How well do first-principles methods describe C51H33Cl3O4S4 (P1)?

Volume
- calculated, PET-OMat-S+D3(BJ) (machine-learned potential): 10.82 Å³/atom
- calculated, HSE06+D3: 10.86 Å³/atom
- calculated, rVV10: 10.67 Å³/atom
- experiment: 11.00 Å³/atom (150 K, diffraction)